Calculations on Pd$_{2}$RuNiGe$_{2}$ [P$\bar{6}$m2, no. 187] (under an applied pressure of 7.5 GPa) with PET-OMat-S (machine-learned potential) yield a mean atomic volume of 14 A^3/atom. With PET-MAD-S 1.6+D3(BJ) (machine-learned potential), we obtain for In$_{2}$AlP$_{2}$As [Cm, no. 8] a mean atomic volume of 24 A^3/atom. With PET-OMAD-S (machine-learned potential), we obtain for Ge2Bi2Te5 [Cm] (+1% biaxial strain in the (010) plane) a mean atomic volume of 32 A^3/atom. With PBE, we obtain for RhCo [R$\bar{3}$m, no. 166] (uniaxially strained by +1% along [11$\bar{2}$0]) a mean atomic volume of 13 A^3/atom. Calculations on 2H-GaSb with MACE-MPA-0 (machine-learned potential) yield a mean atomic volume of 30 A^3/atom. With PET-MAD-S 1.6 (machine-learned potential), we obtain for Ge$_{3}$SiO$_{8}$ [C2, no. 5] (biaxial ε$_{∥}$ = -1%, (001) plane) a mean atomic volume of 14 A^3/atom. Calculations on CaOsO$_{2}$S [P4/mmm, no. 123] with MACE-MPA-0 (machine-learned potential) (remark: doubtful: it relaxed to a cell whose proportions differ from the given one's by over 8%) yield a mean atomic volume of 15 A^3/atom. With PET-OMAD-S (machine-learned potential), we obtain for Ge$_{5}$Si$_{11}$ [Pm, no. 6] (biaxial ε$_{∥}$ = -2%, (010) plane) a mean atomic volume of 20 A^3/atom. With EAM (force field), we obtain for MoSi2-type Au$_{2}$Al [I4/mmm, no. 139] (under an applied pressure of 8 GPa) a mean atomic volume of 16 A^3/atom. Calculations on Ba2Mn3As2O2 [I-4m2] (-2% uniaxial strain along [110]) with MACE-MPA-0 (machine-learned potential) yield a mean atomic volume of 21 A^3/atom. Calculations on B2 YRh [Pm$\bar{3}$m, no. 221] with MACE-MPA-0 (machine-learned potential) yield a mean atomic volume of 20 A^3/atom. As measured, it has a volume of 19.77 Å³/atom (diffraction). Calculations on GeSi$_{2}$O$_{6}$ [C2, no. 5] with PBE+SOC yield a mean atomic volume of 14 A^3/atom. Calculations on shandite-type Ni$_{3}$Sn$_{2}$S$_{2}$ with PBE yield a mean atomic volume of 17 A^3/atom. In experiments on Ni3Sn2S2 (R-3m), the volume is 16.25 Å³/atom (diffraction). With r2SCAN+rVV10, we obtain for diamond-structure Pb [Fd$\bar{3}$m, no. 227] a mean atomic volume of 41 A^3/atom. Experiment gives Pb (Fm-3m) a volume of 30.32 Å³/atom (diffraction). With PBE+D3(BJ), we obtain for ZnSn$_{5}$O$_{6}$ [P4mm, no. 99] a mean atomic volume of 17 A^3/atom. Calculations on AgSbSe$_{2}$ [P3m1, no. 156] with LDA yield a mean atomic volume of 28 A^3/atom. Calculations on NbSiC$_{2}$ [P6$_{3}$mc, no. 186] with PET-OMat-S (machine-learned potential) yield a mean atomic volume of 12 A^3/atom. Calculations on MnPdPt$_{2}$Ni$_{4}$ [Pmm2, no. 25] with PBE yield a mean atomic volume of 13 A^3/atom. Calculations on SiC$_{7}$ [P$\bar{4}$3m, no. 215] with PBE yield a mean atomic volume of 7 A^3/atom. With AM05, we obtain for Al$_{3}$Zn [Pm$\bar{3}$m, no. 221] a mean atomic volume of 15 A^3/atom. With PBEsol, we obtain for HfZrS$_{4}$ [P$\bar{4}$m2, no. 115] a mean atomic volume of 20 A^3/atom. Calculations on ZrSiO$_{4}$ [P4/nbm, no. 125] with r2SCAN yield a mean atomic volume of 10 A^3/atom. Experiment gives ZrSiO4 (I41/amd) a volume of 10.91 Å³/atom (diffraction). With PBE, we obtain for Hf$_{2}$TiVO$_{8}$ [P$\bar{4}$2m, no. 111] a mean atomic volume of 11 A^3/atom. With GFN1-xTB (tight binding), we obtain for W$_{4}$S$_{5}$Se$_{3}$ [P3m1, no. 156] (biaxial ε$_{∥}$ = -3%, (0001) plane) a mean atomic volume of 17 A^3/atom.